Calculated properties

We ran r2SCAN meta-GGA on TaC (space group P-62m, hexagonal) (in the TaN lattice) and found that its mean distance to the nearest neighbour is 2.125 Å and its mean distance from the C site to its 5 nearest neighbours is 2.143 Å.
We ran PET-OMat-S (machine-learned potential) on Ca3HgO (space group Pm-3m) (on the lattice of Ca3ZnO) and found that its shear modulus (Hill average) is 27.25 GPa, its Young's modulus (Hill average) is 69.83 GPa, its elastic constant C11 is 74.33 GPa, its elastic constant C12 is 42.62 GPa, its elastic constant C44 is 39.16 GPa and its Poisson's ratio (Hill average) is 0.281.
We ran HSE12s on ReAu3Cu (space group C2/c, monoclinic) and found that its theoretical band gap is 0.00 eV.
When CSe2 (space group P4_2/mnm, tetragonal) is calculated with vdW-DF-cx, the theoretical band gap is 2.10 eV.
When ZrSe3 (space group Cmcm, orthorhombic) is calculated with r²SCAN+D3(BJ), the density is 5.597 g/cm³, the mean distance to the nearest neighbour is 2.541 Å, the lattice constant a is 5.424 Å, the lattice constant b is 19.09 Å, the lattice constant c is 3.760 Å and the mean distance from the Zr site to its 8 nearest neighbours is 2.777 Å.
When A15 V3Pt (under biaxial strain of +1% in the (001) plane) is calculated with DFT (PBEsol), the theoretical band gap is 0.00 eV. In the lab, unstrained V3Pt (Pm-3n) shows a band gap of 0 eV (a metal, no gap).
We ran r²SCAN-L on Cr3W (space group Immm) and found that its theoretical band gap is 0.00 eV.
When TiTa2VS8 (space group P2/m, monoclinic) is calculated with rVV10, the magnetic moment is 0.13 μB per atom.
When RhCo2Cu2Al5 (space group C2/m, monoclinic) is calculated with DFT-LDA, the density of states within about 0.2 eV of the Fermi level is 0.472 states/eV per atom.
When Zr9Pd11 (space group I4/m, tetragonal) (under 4 GPa) is calculated with r2SCAN meta-GGA, the lattice constant a is 10.30 Å, the lattice constant c is 6.764 Å, the density is 9.209 g/cm³, the mean distance to the nearest neighbour is 2.752 Å, the shortest distance from Pd to its first shell of neighbours is 2.719 Å and the longest distance from Pd to its first shell of neighbours is 3.382 Å. Experimentally, Zr9Pd11 (I4/m) at ambient pressure has a = 10.31, c = 6.94 Å.
When Na3Sc3Ga2N6 (space group P-6) (+0.8% biaxial strain in the (0001) plane) is calculated with r2SCAN meta-GGA, the strain normal to the (0001) plane is -0.360 %.
When Li3AsO4 (space group P-43n, cubic) is calculated with DFT (PBEsol), the theoretical band gap is 3.84 eV.
We ran SevenNet-0 (machine-learned potential) on ZnHfO3 (space group R3c) and found that its volume is 11.8 Å³ per atom.
When C10H6Cl2AuI4N2 (space group P-1, triclinic) is calculated with LDA+U (remark: doubtful: the cells may be in different spin or electronic states, so their differences needn't come from the stated change), the theoretical band gap is 0.00 eV.
When YTiCu6 (space group Pmm2, orthorhombic) is calculated with DFT (PBEsol), the lowest optical phonon at the zone centre (negative if imaginary) is 107.3 cm⁻¹.
We ran r2SCAN meta-GGA on AlBN2 (space group P3m1) and found that its volume is 8.2 Å³ per atom.